## YSiGe (P2/c), (2,2) superlattice
r2SCAN results
E_form: -0.56 eV atom⁻¹

## ordered SnS0.25Se0.75 (Pm)
r²SCAN+rVV10 results
mean separation ⟨d⟩ between tin and its 3 closest neighbors: 2.737 Å

## MgP2 (I4122)
SG4 results
mean atomic volume: 20.9 A^3/atom

## LiSrSbTe3 (P21/m)
HSE06 results
mean separation ⟨d⟩ between antimony and its 6 closest neighbors: 3.076 Å

## Cd2Zn2Mg2S4TeSe (Cm), (1,1) superlattice
MACE-MPA-0 (machine-learned potential) results
K0: 48 GPa

## WMoSiGe3 (Amm2), (1,1) superlattice
M06-SX results
calculated energy band gap: 0.00 eV

## Al2AsP (P-3m1), 2 + 2 superlattice
HSE06 results
E_form: -0.37 eV atom⁻¹

## Ti2PSe2, sheet
r²SCAN+D3(BJ) results
near-Fermi-level density of states (DOS, window half-width ≈ 0.2 eV): 0.385 states/eV per atom

## AuPt8NiRu2 (Pmm2), (1,1) superlattice
PBEsol results
near-Fermi-level density of states (DOS, window half-width ≈ 0.4 eV): 1.475 states/eV per atom
spin polarization near the Fermi level: -6.37 %
maximum local spin moment: 0.662 μB

## SnCoCuAu (Pmmm)
PBEsol results
mean atomic volume: 14.6 A^3/atom

## Rb2InGaAs2H2 (P3m1), 1 + 1 superlattice
MS0 results
remark: doubtful: it includes the strain energy of another functional's geometry
E_form: -0.41 eV atom⁻¹

## SnAu2Ag2GeO4 (P-1), (2,2) superlattice
PBEsol results
calculated energy band gap: 0.53 eV

## Hf4Co2NiPt (Pm), 1 + 1 superlattice
N12 results
remark: doubtful: it includes the strain energy of another functional's geometry
E_form: -0.62 eV atom⁻¹

## Ga4InAlAu2La2 (Pmm2), (1,1) superlattice
HISS results
calculated energy band gap: 0.00 eV

## β-CuRbC2
HSE06 results
lattice parameter a: 4.573 Å
unit-cell edge length c: 4.961 Å
D_calc: 2.769 g/cm³
nearest-neighbor distance averaged over all atoms: 1.909 Å
mean separation ⟨d⟩ between rubidium and its 8 closest neighbors: 3.293 Å
expt.: a = 4.465 Å (X-ray powder diffraction)

## ScSF (P4/nmm)
LDA results
remark: doubtful: it includes the strain energy of another functional's geometry
E_form: -3.11 eV atom⁻¹

## wurtzite GaP (P63mc)
r²SCAN+rVV10 results
mean atomic volume: 20.1 A^3/atom
expt.: GaP (F-43m): volume = 20.24 Å³/atom (diffraction)

## MgSrBa2Se2S2 (Pm), (3,3) superlattice
HSE06 results
D_calc: 4.344 g/cm³
nearest-neighbor distance averaged over all atoms: 2.967 Å
lattice parameter a: 7.535 Å
b-axis lattice constant: 4.353 Å
unit-cell edge length c: 21.28 Å
β (conventional cell): 90.05 °

## Al2Zn2Y (P4/nmm)
PBEsol results
near-Fermi-level density of states (DOS, window half-width ≈ 0.4 eV): 0.265 states/eV per atom

## Ni3HgAlGa (Pmmm), 1 + 1 superlattice
SevenNet-0 (machine-learned potential) results
modulus of rigidity (Hill average): 18.85 GPa
Young's modulus (Voigt–Reuss–Hill average): 53.78 GPa
Poisson's ratio (Voigt–Reuss–Hill average): 0.426
isotropic aggregate VP: 3.864 km/s
speed of sound (shear waves, polycrystal): 1.386 km/s
elastic Debye temperature θD: 197.6 K

## ZnSiSb2 (I-42d)
PET-OMat-S (machine-learned potential) results
second-order elastic constant C44: 39.91 GPa
highest Γ-point phonon frequency of the simulation cell: 328.5 1/cm
Poisson's ratio (Voigt–Reuss–Hill average): 0.241
isotropic aggregate VP: 4.291 km/s
speed of sound (shear waves, polycrystal): 2.505 km/s
elastic Debye temperature θD: 271.3 K

## HfIr (P4/mmm)
vdW-DF3-opt1 results
E_form: -0.92 eV atom⁻¹
expt.: HfIr (phase not stated): formation enthalpy = -196.1 kJ/mol (crystal structure not reported)

## AuRhSr4 (P4/mmm), (1,1) superlattice
rSCAN results
near-Fermi-level density of states (DOS, window half-width ≈ 0.4 eV): 0.397 states/eV per atom

## ZnGa2Se4 (P-42m)
mBJ results
calculated energy band gap: 2.22 eV
expt.: ZnGa2Se4 (phase not stated): band gap = 2.2 eV (298 K, approximate value)